Computed values

Calculations on spinel Ni₂CoS₄ with r2SCAN yield a calculated band gap of 0.00 eV. Measurements on it find a band gap of 0 eV (spinel, metallic, no gap). Calculations on chalcopyrite ZnSiAs2 (I-42d) with DD-RSH-CAM with spin-orbit coupling yield a calculated band gap of 1.68 eV. In experiments on it, the band gap is 1.7 eV (chalcopyrite, 300 K, direct). Calculations on hexagonal Li₂O₂ (#194) with HSE06 yield a calculated band gap of 4.40 eV. In experiments on Li2O2 (P63/mmc), the optical gap is 3.0 eV (powder, 295 K, UV/Vis diffuse reflectance). Calculations on ZnBeO₂ (#33) with HSE06 yield a calculated band gap of 4.79 eV. Calculations on orthorhombic BaSi₂ (#62) with r2SCAN yield a calculated band gap of 1.03 eV. In experiments on BaSi2 (Pnma), the band gap is 1.3 eV. Calculations on orthorhombic LiGaS₂ with HSE06 yield a calculated band gap of 4.24 eV. As measured, it has an optical gap of 4.02 eV (at 80 K, from a Tauc plot of absorption, on a single crystal). Calculations on K₃GaS₃ (#14) with HSE06 yield a calculated band gap of 3.90 eV. Calculations on TlSe-type TlInSe₂ with HSE06 yield a calculated band gap of 1.21 eV. When TlInSe2 (I4/mcm) is measured, the band gap is 1.2 eV (indirect). Calculations on HgP₂ (#194) with r2SCAN+rVV10 yield a calculated band gap of 0.38 eV. With r2SCANh, we obtain for NaCaBe₂(BO₃)₂F (#9) a calculated band gap of 6.75 eV. Calculations on CuPt-ordered GaAlAs2 (R3m) with r2SCANh yield a calculated band gap of 1.86 eV. With r2SCAN, we obtain for TiTaC₂ (#123) a calculated band gap of 0.00 eV.